Formula; Symmetry; Theory; Atomic volume [Å³ per atom]; measured
CsLu2S2I3; No. 12; GGA-PBE; 37.5; -
MnV2O4; I41/amd; r²SCAN; 10.9; MnV2O4 (Fd-3m): volume 11.04 Å³/atom (diffraction)
Ca2ScOsO6; P21/c; r²SCAN; 11.9; -
Ba4HfTi3O12; No. 160; r2SCANh; 13.3; -
Ba2NiAsO6; R-3m; r2SCAN+U; 13.0; -
AgBa2TeO6; I4/m; GGA-PBE; 15.3; -
CsScO2; Fd-3m; r²SCAN; 22.9; -
Rb2Pt3Se4; No. 12; HSEsol; 29.4; -